First-principles data

At the HSE06 level, Cd2SnSe3S (space group Cm, no. 8) (+3.6% axial strain in the [001] direction) shows a lattice constant a of 8.661 Å, a lattice constant b of 8.435 Å, a lattice constant c of 7.239 Å, a density of 4.854 g/cm³, a mean distance to the nearest neighbour of 2.513 Å and a shortest distance from Cd to its first shell of neighbours of 2.570 Å. At the r2SCAN level, K2Li4SbAs (space group Pmm2, no. 25) (+1.5% isotropic strain within the (001) plane) shows a lattice constant a of 4.663 Å, a lattice constant b of 7.000 Å, a lattice constant c of 6.325 Å, a density of 2.434 g/cm³, a mean distance to the nearest neighbour of 2.804 Å and a shortest distance from K to its first shell of neighbours of 3.357 Å. According to r2SCAN, CoAuSn (space group I4/mmm, no. 139) (at p = 12 GPa) has a lattice constant a of 3.945 Å, a lattice constant c of 12.21 Å, a density of 13.09 g/cm³, a mean distance to the nearest neighbour of 2.610 Å, a shortest distance from Au to its first shell of neighbours of 2.605 Å and a longest distance from Au to its first shell of neighbours of 2.789 Å. At the HSE06+D3 level, C2H18CdN2O12S2 (space group P-1) (+0.8% biaxial strain in the (001) plane) shows a lattice constant a of 6.921 Å, a lattice constant b of 7.277 Å, a lattice constant c of 7.326 Å, a density of 2.203 g/cm³, a mean distance to the nearest neighbour of 1.176 Å and a shortest distance from O to its first shell of neighbours of 0.979 Å. As measured, C2H18CdN2O12S2 (P-1) has a = 6.911, b = 7.306, c = 7.363 Å (single crystal, 293 K, single-crystal X-ray diffraction, on the paper's own axes). According to HSE06, Rb2ZnSnTe4 (space group I-42m, no. 121) (-1.5% axial strain in the [001] direction) has a lattice constant a of 8.976 Å, a lattice constant c of 7.149 Å, a density of 4.990 g/cm³, a mean distance to the nearest neighbour of 2.939 Å, a shortest distance from Sn to its first shell of neighbours of 2.760 Å and a longest distance from Sn to its first shell of neighbours of 2.760 Å. At the HSE06 level, Mg3SnSi2O8 (space group C2/m, no. 12) (+1% isotropic strain within the (100) plane) shows a lattice constant a of 11.62 Å, a lattice constant b of 5.885 Å, a lattice constant c of 5.001 Å, a density of 3.663 g/cm³, a mean distance to the nearest neighbour of 1.785 Å and a shortest distance from O to its first shell of neighbours of 1.627 Å. According to r2SCAN, NbWCN (space group P3m1) (at 12 GPa) has a lattice constant a of 3.013 Å, a lattice constant c of 10.63 Å, a density of 12.03 g/cm³, a mean distance to the nearest neighbour of 2.154 Å, a shortest distance from C to its first shell of neighbours of 2.079 Å and a longest distance from C to its first shell of neighbours of 2.276 Å. At the r2SCAN level, Pd5Bi (space group Cmme) (+2.25% uniaxial strain along [100]) shows a lattice constant a of 5.860 Å, a lattice constant b of 7.770 Å, a lattice constant c of 8.671 Å, a density of 12.47 g/cm³, a mean distance to the nearest neighbour of 2.799 Å and a shortest distance from Pd to its first shell of neighbours of 2.781 Å. According to HSE06, Cs4Ca2Cl4IBr3 (space group Amm2) (+1% uniaxial strain along [010]) has a lattice constant a of 7.691 Å, a lattice constant b of 7.797 Å, a lattice constant c of 18.53 Å, a density of 3.347 g/cm³, a mean distance to the nearest neighbour of 3.081 Å and a shortest distance from Cl to its first shell of neighbours of 2.734 Å. At the r2SCAN level, CrAl3 (space group I4/mmm) shows a lattice constant a of 3.823 Å, a lattice constant c of 8.046 Å, a density of 3.754 g/cm³ and a mean distance to the nearest neighbour of 2.703 Å. At the HSE06 level, Mg2TeSO8 (space group P-4m2, no. 115) shows a lattice constant a of 5.764 Å, a lattice constant c of 8.164 Å, a density of 2.059 g/cm³ and a mean distance to the nearest neighbour of 1.665 Å. At the r2SCAN+rVV10 level, Sn3HfS3Se5 (space group P3m1) (+2% biaxial strain in the (0001) plane) shows a lattice constant a of 3.827 Å, a lattice constant c of 24.12 Å, a density of 5.567 g/cm³, a mean distance to the nearest neighbour of 2.658 Å, a shortest distance from S to its first shell of neighbours of 2.571 Å and a longest distance from S to its first shell of neighbours of 2.624 Å. At the r2SCAN level, Pd2NiSi4 (space group C2/m, no. 12) (+1.6% axial strain in the [100] direction) shows a lattice constant a of 6.533 Å, a lattice constant b of 3.677 Å, a lattice constant c of 8.907 Å, a density of 6.134 g/cm³, a mean distance to the nearest neighbour of 2.393 Å and a shortest distance from Si to its first shell of neighbours of 2.331 Å. At the rev-vdW-DF2 level, 1T-VTe2 (space group P-3m1, no. 164) (ferromagnetic configuration) shows a lattice constant a of 3.617 Å, a lattice constant c of 6.550 Å, a density of 6.852 g/cm³ and a mean distance to the nearest neighbour of 2.694 Å. Experiment gives VTe2 (CdI2 type, P-3m1) a = 3.689, c = 6.405 Å. According to HSE06, SiO2 (space group P6322) (-1% uniaxial strain along [1-100]) has a lattice constant a of 5.051 Å, a lattice constant c of 8.563 Å, a density of 2.102 g/cm³, a mean distance to the nearest neighbour of 1.604 Å, a shortest distance from O to its first shell of neighbours of 1.601 Å and a longest distance from O to its first shell of neighbours of 1.608 Å. As measured, unstrained SiO2 (LHP tridymite, P6322) has a = 5.05, c = 8.26 Å (high-temperature phase, listed with 400 C). As measured, unstrained SiO2 (amorphous, fused quartz) has a density of 2200 kg/m³ (298 K). At the PBEsol level, IrCo3 (space group Imm2) shows a lattice constant a of 2.573 Å, a lattice constant b of 8.139 Å, a lattice constant c of 4.387 Å, a density of 13.34 g/cm³, a mean distance to the nearest neighbour of 2.498 Å and a shortest distance from Co to its first shell of neighbours of 2.495 Å. At the r2SCAN level, CsIrS2 (space group P63/mmc, no. 194) shows a lattice constant a of 3.761 Å, a lattice constant c of 14.60 Å, a density of 7.228 g/cm³ and a mean distance to the nearest neighbour of 2.661 Å. At the PBEsol level, TaTiCo6 (space group Pmm2, no. 25) (-2% isotropic strain within the (001) plane) shows a lattice constant a of 3.975 Å, a lattice constant b of 4.931 Å, a lattice constant c of 4.606 Å, a density of 10.71 g/cm³, a mean distance to the nearest neighbour of 2.432 Å and a shortest distance from Ti to its first shell of neighbours of 2.476 Å. At the HSE06 level, 2H-ZnSe (-1.5% axial strain in the [1-100] direction) shows a lattice constant a of 3.987 Å, a lattice constant c of 6.621 Å, a density of 5.203 g/cm³, a mean distance to the nearest neighbour of 2.456 Å, a shortest distance from Zn to its first shell of neighbours of 2.456 Å and a longest distance from Zn to its first shell of neighbours of 2.471 Å. Experimentally, unstrained ZnSe (wurtzite, P63mc) has a = 3.996 Å (298 K, metastable phase) and a density of 5.26 g/cm³ (300 K). According to r2SCAN, In2AlSe4 (space group I-4, no. 82) has a lattice constant a of 6.135 Å, a lattice constant c of 10.91 Å, a density of 4.630 g/cm³ and a mean distance to the nearest neighbour of 2.489 Å. At the r2SCAN level, Y4ZnPdAu2Al8 (space group Cm, no. 8) (+1.5% axial strain in the [001] direction) shows a lattice constant a of 8.774 Å, a lattice constant b of 13.54 Å, a lattice constant c of 5.663 Å, a density of 6.134 g/cm³, a mean distance to the nearest neighbour of 2.716 Å and a shortest distance from Zn to its first shell of neighbours of 2.714 Å. At the r2SCAN level, TaNb3AsP3 (space group Cm, no. 8) (-3% isotropic strain within the (001) plane) shows a lattice constant a of 11.63 Å, a lattice constant b of 3.253 Å, a lattice constant c of 6.913 Å, a density of 8.287 g/cm³, a mean distance to the nearest neighbour of 2.507 Å and a shortest distance from Ta to its first shell of neighbours of 2.492 Å. At the r2SCAN level, ordered PbGe0.75Sn0.25 (space group Amm2, no. 38) (at p = 1 GPa) shows a lattice constant a of 4.467 Å, a lattice constant b of 9.023 Å, a lattice constant c of 12.96 Å, a density of 7.407 g/cm³, a mean distance to the nearest neighbour of 2.686 Å and a mean distance from the Pb site to its 4 nearest neighbours of 2.838 Å. According to HSE06, BaZrTi2O7 (space group C2, no. 5) has a lattice constant a of 7.516 Å, a lattice constant b of 9.119 Å, a lattice constant c of 4.984 Å, a density of 4.308 g/cm³, a mean distance to the nearest neighbour of 1.897 Å and a β of the conventional cell of 100.1 °.